{"formula": "PbHgS2", "sg": "P3m1", "xc": "r2SCAN", "hole effective mass (harmonic mean over directions) [mₑ]": 0.692}
{"formula": "K2Au3", "sg": "Immm", "case": "+3.6% biaxial strain in the (001) plane", "xc": "r2SCAN+D3(BJ)", "calculated bandgap [eV]": 0.0}
{"formula": "SiSSe", "sg": "P3m1", "xc": "PET-OMat-S+D3(BJ) (machine-learned potential)", "bulk elastic modulus [GPa]": 51}
{"formula": "PtPdAu6", "sg": "P4/mmm", "case": "+2.4% biaxial strain in the (001) plane", "xc": "EAM (force field)", "V/N [Å3/atom]": 17}
{"formula": "wurtzite BeO", "sg": "P63mc", "case": "+1.5% uniaxial strain along [0001]", "xc": "PBEsol", "strain energy [meV atom⁻¹]": 2.001, "tension-positive uniaxial stress [GPa]": 6.584}
{"formula": "Zn3S2Se", "sg": "P3m1", "case": "at 6 GPa", "xc": "rSCAN", "calculated bandgap [eV]": 2.5}
{"formula": "Ba3AlPO7", "sg": "P63mc", "xc": "HSE06@PBE", "calculated direct band gap [eV]": 4.952}
{"formula": "Pb3BPO3", "sg": "P63/mmc", "xc": "SevenNet-0 (machine-learned potential)", "V/N [Å3/atom]": 19}
{"formula": "ThCr2Si2-type BaRu2As2", "xc": "revPBE", "V/N [Å3/atom]": 22}
{"formula": "Cd2SSe", "sg": "P4/mmm", "case": "+1.6% uniaxial strain along [001]", "xc": "r2SCAN+D4", "remark": "without LO-TO splitting", "ω_max(Γ) [cm⁻¹]": 192}
{"formula": "MoS2", "case": "nanosheet", "xc": "PBE", "electron affinity χ [eV]": 4.3}
{"formula": "Y3TaO7", "sg": "Cmme", "xc": "SevenNet-0 (machine-learned potential)", "V/N [Å3/atom]": 13, "experiment": "Y3TaO7 (C2221): volume = 13.17 Å³/atom (diffraction)"}
{"formula": "MgSnS2", "sg": "P4mm", "xc": "rev-vdW-DF2", "ρ_calc [g/cm3]": 3.503, "average nearest-neighbor distance ⟨d_NN⟩ [Å]": 2.554, "unit-cell parameter a [Å]": 4.912, "length of lattice vector c [Å]": 4.070, "average Mg-site bond length (4 nearest neighbors) [Å]": 2.474}
{"formula": "Bi4S3Te3", "sg": "R3m", "case": "-2% uniaxial strain along [1-100]", "xc": "PBE+D3(BJ)", "mean lateral strain ε_lat [%]": 0.675}
{"formula": "LaScSi2O7", "sg": "C2", "xc": "PBE", "shortest Sc nearest-neighbour distance [Å]": 2.095, "longest Sc–neighbour distance in the first coordination sphere [Å]": 2.207}
{"formula": "KLiTe", "sg": "P4/nmm", "case": "+2% biaxial strain in the (001) plane, other dimensions held", "xc": "SevenNet-l3i5 (machine-learned potential)", "strain energy [meV atom⁻¹]": 3.315, "⟨σ_∥⟩ (tension positive) [GPa]": 0.828}